Computed values

Crystal, Space group, System, experiment, Method, V/N [Å^3/atom]
C₂I₄O₂Pt₂, "C2/c, #15", 2 GPa, -, r2SCAN+D3(BJ), 25
MgLa₃Ce₃Sn, "P4̄m2, #115", -, -, DFT (PBEsol), 28
HgZn₄S₂Te₃, "R3m, #160", "(0001) biaxial strain, ε = -0.5%", -, BEEF-vdW, 27
ZrPd₂Cu, "I4/mmm, #139", -, -, DFT (PBEsol), 15
MoAgCl₆, "R3̄, #148", -1% strain applied along the [11̄00] axis, -, PET-OMat-S (machine-learned potential), 25
Pb₃Si₁₃, "R3m, #160", -, -, DFT (PBEsol), 23
ZrPd2Sb, P63/mmc, -, -, HSE12, 18
PdSiTe, "Pca2₁, #29", "(100) biaxial strain, ε = +1%", -, SevenNet-l3i5 (machine-learned potential), 21
Cd₇S₅SeTe, "R3m, #160", 6 GPa, -, DFT (PBEsol), 20
C₁₆H₁₁BrO, "P1, #1", -, -, r2SCAN+D3(BJ), 10
Ti₂Sn, "P6₃/mmc, #194", "(101̄0) biaxial strain, ε = +2.4%", unstrained Ti2Sn (P63/mmc): volume 17.81 Å³/atom (diffraction), DFT-LDA, 18
NbTa₂SiC₄, "P3m1, #156", -, -, PET-MAD-S 1.6 (machine-learned potential), 13